| Crystal | Symmetry | Case | lab value | Theory | Remark | Result |
|---|---|---|---|---|---|---|
| ordered Mg0.5Cd0.5Te | No. 1 | Cm ordering, 58% unlike pairs | - | PBEsol | - | energy difference ΔE with respect to the Pmc21 ordered configuration -0.479 meV/atom |
| Mg3Y4Fe2 | No. 10 | - | - | HSE06 | doubtful: it relaxed to a cell whose proportions differ from the given one's by over 8% | net magnetization 0.40 μ_B/atom |
| MnCo4Ga3 | Pmmm | - | - | r²SCAN | doubtful | volume per atom 11.8 Å³ per atom |
| ordered MgS0.25Se0.5Te0.25 | No. 5 | - | - | HSE06 | - | calculated density 3.197 g/cc; avg. NN distance rNN 2.542 angstrom; a 6.009 angstrom; unit-cell edge length b 17.94 angstrom; cell parameter along the c axis 11.99 angstrom; lattice parameter β (conventional cell) 90.01 degrees |
| LaBiO4 | C2/c | - | - | r²SCAN | - | heat of formation -2.20 eV/atom |
| In2S3 | No. 9 | uniaxial strain ε = -3% along [010] | unstrained In2S3 (beta, tetragonal, I41/amd): band gap = 2.0 eV (single crystal, optical absorption) | CAM-B3LYP | - | calculated band-gap energy 5.38 eV |
| Mn4CoPtNi4 | No. 83 | - | - | LDA | not the ground state; doubtful | magnetocrystalline anisotropy energy E_MCA (positive favors an easy axis) 0.039 meV/atom; magnetocrystalline anisotropy energy density (positive for an easy axis) 0.580 MJ/m³; mL (most magnetic element) 0.033 μ_B |
| Ta2WN3 | No. 143 | -1.5% isotropic strain within the (0001) plane | - | vdW-DF-cx | - | DOS within ~0.4 eV of EF 0.413 states/eV per atom |
| FeCoMnNi | P2/m | - | - | LDA | not the ground state | DOS within ~0.2 eV of EF 1.516 states/eV per atom; average electron speed at the Fermi level 2.175 10⁵ m/s; spin polarisation of the electronic states near the Fermi level 32.64 %; highest spin moment of any atom 1.665 μ_B |
| CoPt | No. 129 | - | - | PBEsol | without LO-TO splitting | highest Γ-point phonon frequency 264 cm-1 |
| Ti2Co3Cu | No. 166 | - | - | r²SCAN | doubtful | DOS within ~0.2 eV of EF 0.933 states/eV per atom; spin polarisation of the electronic states near the Fermi level -28.54 %; VRH shear modulus G 63.57 GPa; Hill-averaged Young's modulus 168.8 GPa; elastic tensor component C11 316.9 GPa; elastic tensor component C12 128.1 GPa |
| ordered YHf0.5Zr0.5Zn6 | No. 187 | - | - | OFR2 | - | DOS within ~0.4 eV of EF 0.435 states/eV per atom |